{"compound": "rhombohedral VFe4AlSi2", "space_group": "No. 166", "method": "DFT-r2SCAN", "rms displacement of Si along c at 298 K [Å]": 0.057, "r.m.s. amplitude of thermal vibration of Si transverse to the c-axis at T = 298 K [Å]": 0.057}
{"compound": "MoTe2", "space_group": "P-6m2", "method": "r²SCAN+rVV10", "calculated SOC-corrected minimum direct gap [eV]": 1.01, "experiment": "MoTe2 (P63/mmc): smallest direct gap 1.06 eV (roughly, as the A exciton's energy, at an unstated temperature, by spectroscopic ellipsometry, on exfoliated multilayer flakes)"}